tetragonal BNaS6Sn2 [I-42d, No. 122]
functional: r²SCAN
formation energy: -0.57 eV atom⁻¹

tetragonal CePd2Rh [P4/mmm, No. 123]
functional: r²SCAN
volume: 17.1 Å³/atom

Na2CoTe2 [Ibam]
functional: r2SCAN+rVV10
crystal density: 4.39 g cm⁻³
energy relative to the most stable decomposition products: 63 meV/atom
atomisation energy per atom: 3.11 eV atom⁻¹

hexagonal cesium manganese trichloride [P63/mmc, No. 194]
functional: r2SCAN+U
volume: 29.2 Å³/atom
measured: CsMnCl3 (R3m): volume = 28.11 Å³/atom (diffraction)

monoclinic Cl6MgMn2 [C2/m, No. 12], element: Mn
functional: PBEsol+U+V
average linear-response Hubbard U: 5.01 eV
average metal–ligand intersite Hubbard V from linear response: 0.03 eV
d character of the VBM (PBEsol+U+V): 20 %

hexagonal Au3La3PbSn2 [P63mc, No. 186]
functional: r²SCAN
volume: 28.0 Å³/atom

cubic Cl6CsGe2Na [Fm-3m, No. 225]
functional: r2SCAN+rVV10
crystal density: 3.05 g cm⁻³
energy relative to the most stable decomposition products: 109 meV/atom
atomisation energy per atom: 3.20 eV atom⁻¹

tetragonal InPa2Pt2 [P4/mbm, No. 127]
functional: r²SCAN
formation energy: -0.96 eV atom⁻¹

orthorhombic vanadium(III) oxyhydroxide [Pmn21, No. 31]
functional: r²SCAN
total magnetic moment per atom: 0.50 μB per atom

CsVF3 [P63/mmc]
functional: r2SCAN+rVV10
volume: 17.4 Å³/atom

monoclinic AlCoO6Pr2 [P2/c, No. 13]
functional: r²SCAN
formation energy: -3.02 eV atom⁻¹

hexagonal As2O7Th [P63/mmc, No. 194]
functional: PBE
formation energy: -2.00 eV atom⁻¹

half-Heusler RuSbZr
functional: r²SCAN
crystal density: 8.29 g cm⁻³
energy relative to the most stable decomposition products: 60 meV/atom
atomisation energy per atom: 5.51 eV atom⁻¹
density of states at the Fermi energy: 1.32 per eV per atom

RbMn2HTe2 [P4/mmm]
functional: r2SCAN+rVV10
crystal density: 5.13 g cm⁻³
atomisation energy per atom: 3.18 eV atom⁻¹

trigonal Al2Ga2SeTe3 [P3m1, No. 156]
functional: r2SCAN+rVV10
crystal density: 4.66 g cm⁻³
energy relative to the most stable decomposition products: 27 meV/atom
atomisation energy per atom: 3.48 eV atom⁻¹

orthorhombic bismuth manganite [Pnma, No. 62]
functional: r2SCAN+U+rVV10
volume: 12.0 Å³/atom

hexagonal BeOs3Si2Zr3 [P-62m, No. 189]
functional: r²SCAN
volume: 15.2 Å³/atom

orthorhombic Br5Ge2Rb [Ama2, No. 40]
functional: r2SCAN+rVV10
total magnetic moment per atom: 0.00 μB per atom

hexagonal C2CrMo [P-6m2, No. 187]
functional: PBE
G: 235 GPa
modulus of elasticity in tension: 573 GPa

monoclinic KDP [Cm, No. 8]
functional: r2SCAN0
formation energy: -1.97 eV atom⁻¹
measured: KH2PO4 (I-42d): formation enthalpy = -1568.3 kJ/mol, or -2.0318 eV/atom (298 K)

tetragonal IPtSb [P42/mmc, No. 131]
functional: r2SCAN+rVV10
formation energy: -0.38 eV atom⁻¹

monoclinic CaCl4Ge2 [C2/m, No. 12]
functional: HSEsol
theoretical minimum vertical gap between the valence and conduction bands: 1.46 eV
crystal density: 3.11 g cm⁻³
energy relative to the most stable decomposition products: 300 meV/atom

PbAl2O(BO3)2 [R32]
functional: HSE06
theoretical E_gap: 5.84 eV

orthorhombic As2K2Pt [Cmcm, No. 63]
functional: HSEsol
formation energy: -0.59 eV atom⁻¹